Hg2 S1 Se3 Zn2 (space group R3m) / r²SCAN / volume: 25.2 Å³ per atom
cobalt nickel silicide Co₂Ni₃Si₁₀ (space group Immm), -1.2% (001) biaxial strain / r²SCAN / volume: 12.5 Å³ per atom
Ag2 Ba1 S2 Se1 Te1 Ti1 (space group P1) / SevenNet-l3i5 (machine-learned potential) / volume: 29.0 Å³ per atom
Fe5Co5PtNi (space group Imm2), -0.5% biaxial strain in the (001) plane / MACE-MPA-0 (machine-learned potential) / volume: 12.0 Å³ per atom
PdCu intermetallic (space group Pnma) / MEAM (force field) / volume: 12.7 Å³ per atom [observed: PdCu (Pm-3m): volume 13.34 Å³/atom (diffraction)]
Be2 Hg1 S1 Se2 (space group Cmc2₁) / GGA-PBEsol / volume: 19.1 Å³ per atom
C3 S8 (space group P1̄), pressure: 6 GPa / optPBE-vdW / volume: 17.0 Å³ per atom [observed: C3 S8 (P-1) at ambient pressure: volume 20.98 Å³/atom (diffraction)]
Ni2 O4 Si1 (space group Fd3̄m), pressure: 5 GPa / r²SCAN / volume: 9.1 Å³ per atom [observed: Ni2 O4 Si1 (Fd-3m) at ambient pressure: volume 9.30 Å³/atom (293 K, diffraction)]
barium magnesium fluoride BaMgF₄ (space group Cmcm) / GGA-PBEsol / volume: 14.2 Å³ per atom [observed: BaMgF4 (Cmc21): volume 14.43 Å³/atom (10 K, diffraction)]
ScAgAlSn intermetallic (space group Pmmm) / HSE12s / volume: 19.6 Å³ per atom
orthorhombic KCN (space group Pmmn) / vdW-DF3-opt1 / volume: 21.4 Å³ per atom
3R-YCuO₂, +2% (0001) biaxial strain / HSE06 / volume: 15.8 Å³ per atom
Ti4PtS10 (space group C2/m), +2% biaxial strain in the (001) plane / rev-vdW-DF2 / volume: 19.3 Å³ per atom
Nb₃Pd₄ intermetallic (space group I4/mmm) / SG4 / volume: 15.9 Å³ per atom
Ge1 S1 Se1 Sn1 (space group Pm) / rev-vdW-DF2 / volume: 24.1 Å³ per atom
C₆H₁₀O₆ (space group C2) / r2SCAN+D3(BJ) / volume: 8.7 Å³ per atom [observed: volume 9.23 Å³/atom (296 K, diffraction)]
CO2 (space group Cmce), at 0.5 GPa / LDA / volume: 11.2 Å³ per atom [observed: CO2 (Pa-3) at ambient pressure: volume 14.82 Å³/atom (150 K, diffraction)]
sodium iridium fluoride Na₂IrF₆ (space group P3̄1m), pressure: 15 GPa / SevenNet-0 (machine-learned potential) (remark: doubtful: it relaxed to a cell whose proportions differ from the given one's by over 8%) / volume: 11.1 Å³ per atom
B1 Se1 (space group R3̄m) / rev-vdW-DF2 / volume: 16.3 Å³ per atom
Ti4Mn2Rh4Au2Al3Ga (space group Fmm2), -1.5% uniaxial strain along [010] / r²SCAN / volume: 14.1 Å³ per atom
IrSn₂ intermetallic (space group Fm3̄m) / PET-MAD-S 1.6 (machine-learned potential) / volume: 21.6 Å³ per atom [observed: volume 21.22 Å³/atom (diffraction)]
ordered HgSe₀.₈Te₀.₂ (space group R3m), +1.5% (0001) biaxial strain / Stillinger-Weber (force field) / volume: 29.7 Å³ per atom
GeSiO4 (space group Cm), Cm order with 50% unlike pairs / r²SCAN / volume: 18.6 Å³ per atom
Ag3 As2 O8 Sc1 (space group C2/m) / GGA-PBEsol / volume: 13.2 Å³ per atom